Task: estimate the BLYP result for zinc-blende BP.
Answer: elastic constant C33 328 GPa, elastic constant C44 178 GPa and elastic constant C66 178 GPa
Experiment gives BP (F-43m) a C44 of 160 GPa (zincblende, 298 K, Brillouin scattering).

Task: estimate the PET-OMATPES (a learned potential that was trained on r²SCAN), at its own relaxed structure and not DFT's result for the La-Rh compound LaRh (No. 63).
Answer: volume 24 Å³/atom

Task: estimate the rVV10 result for zircon-type ErVO4.
Answer: isotropic shear modulus 52.5 GPa, isotropic Young's modulus 140 GPa, isotropic Poisson's ratio 0.334, elastic constant C11 259 GPa, elastic constant C12 52.5 GPa and elastic constant C13 87.6 GPa
Experimentally, ErVO4 (I41/amd) has a C11 of 256.6 GPa (Brillouin scattering), a C12 of 53 GPa (Brillouin scattering) and a C13 of 79 GPa (Brillouin scattering).

Task: estimate the vdW-DF2 result for cubic NiS2.
Answer: energy of formation -0.3 eV/atom
Experimentally, NiS2 (Pa-3) has a formation enthalpy of -131.4 kJ/mol (298 K).

Q: What does r²SCAN with spin-orbit coupling, by independent particles and with the shift to HSE06's gap, where absorption reaches 1 per μm give for defect stannite HgIn2Te4 (on the r2SCAN+rVV10 structure)?
A: The calculated optical gap is 1.08 eV.
Experimentally, HgIn2Te4 (I-42m) has a band gap of 0.9 eV (defect stannite, single crystal, 300 K, direct, E perpendicular to c, electroreflectance).

Task: estimate the B3LYP result for PbCuAsS3 (No. 31).
Answer: calculated band gap 2.1 eV
When PbCuAsS3 (Pmn21) is measured, the band gap is 1.31 eV (orthorhombic).

Q: What does GGA-PBEsol give for alpha-CuInSe2?
A: The volume is 24 Å³/atom.
When CuInSe2 (I-42d) is measured, the volume is 24.29 Å³/atom (diffraction).

Task: estimate the PBE+D3 result for zirconium tin sulfide (ZrSnS3) (No. 62).
Answer: energy of formation -1.2 eV/atom

Q: What does BEEF-vdW give for CdCr2S4 thiospinel?
A: The energy of formation is -0.8 eV/atom.

Q: What does G0W0 and the Wannier-Mott model, for the lowest exciton, which may be dark or indirect give for cesium mercury sulfide (Cs2Hg6S7) (No. 102) (on the r2SCAN+rVV10 structure) (remark: with the binding by the Wannier–Mott model)?
A: The calculated optical gap is 1.69 eV.
Experiment gives it a band gap of 1.64 eV (direct).

Task: estimate the rev-vdW-DF2 result for lanthanum germanide (La5Ge3) (No. 193).
Answer: energy of formation -0.7 eV/atom

Q: What does PBE0 give for rock-salt HfN?
A: The energy of formation is -1.7 eV/atom.
In the lab, it shows a formation enthalpy of -88.2 kcal/mol (B1, 298 K).

Q: What does optB88-vdW give for PtHg (P4/mmm)?
A: The volume is 18 Å³/atom.
Experiment gives PtHg (P4/mmm) a volume of 16.88 Å³/atom (diffraction).

Task: estimate the r²SCANh result for skutterudite LaRu4P12.
Answer: bulk modulus 181 GPa
Experiment gives it a bulk modulus of 172 GPa (filled skutterudite).

Task: estimate the DD-r²SCANH with spin-orbit coupling result for AgTaO3 (R3c) (on the r2SCAN structure).
Answer: calculated least direct gap 3.74 eV

Task: estimate the revPBE result for orthorhombic LaRhO3.
Answer: volume 13 Å³/atom
As measured, it has a volume of 12.43 Å³/atom (294 K, diffraction).

Task: estimate the r2SCAN meta-GGA result for chromium phosphide (CrP4) (No. 15).
Answer: lattice constant a 5.188 Å, lattice constant b 10.848 Å, lattice constant c 5.924 Å and cell angle β 111.21 degrees
Measurements on it find a = 5.191, b = 10.76, c = 5.771 Å (on the paper's own axes).

Task: estimate the vdW-DF3-opt2 result for Ta2AlC MAX phase (P63/mmc).
Answer: energy of formation -0.6 eV/atom

Q: What does HSE06+D3 give for indium nitride (InN) (remark: the highest polar mode's)?
A: The TO phonon at Γ is 494 cm⁻¹.
In experiments on it, the zone-centre TO phonon is 460 cm⁻¹ (wurtzite, infrared transmission).

Q: What does r²SCAN+U give for delafossite CoPdO2?
A: The lattice constant a is 2.829 Å and the lattice constant c is 17.764 Å.
In the lab, it shows a = 2.83, c = 17.73 Å (3R delafossite, 300 K).

Task: estimate the r²SCAN0 result for TaFe2 (P63/mmc).
Answer: lattice constant a 4.950 Å and lattice constant c 8.070 Å
In the lab, it shows a = 4.816, c = 7.868 Å (C14).

Task: estimate the BLYP result for rutile MgF2 (remark: of the electrons alone, at long wavelengths).
Answer: refractive index 1.41 and birefringence 0.0139
In experiments on it, the refractive index is 1.38 (tetragonal, anisotropic) and the size of the birefringence is 0.012 (single crystal, at 589.3 nm).

Q: What does BLYP give for Ca5(PO4)3F (No. 176)?
A: The energy of formation is -3.1 eV/atom.
Experimentally, Ca5(PO4)3F (P63/m) has a formation enthalpy of -13744 kJ/mol for Ca10(PO4)6F2 (apatite, 298.15 K).

Q: What does PBE+D3 give for malayaite (CaSnSiO5)?
A: The calculated band gap is 3.4 eV.